DFT results

Cu2HfO4 (space group I41/a) was studied in DFT (r2SCAN), where its G-modulus equals 87 GPa and its Young's modulus equals 230 GPa.
In experiments on B6P (R-3m), the shear modulus is 205 GPa (polycrystal, derived from nanoindentation modulus and X-ray bulk modulus) and the Young's modulus is 454 GPa (polycrystal, nanoindentation). Within DFT (PBE), rhombohedral B<sub>6</sub>P (space group R-3m, #166) is found to have a G-modulus of 190 GPa and a Young's modulus of 433 GPa.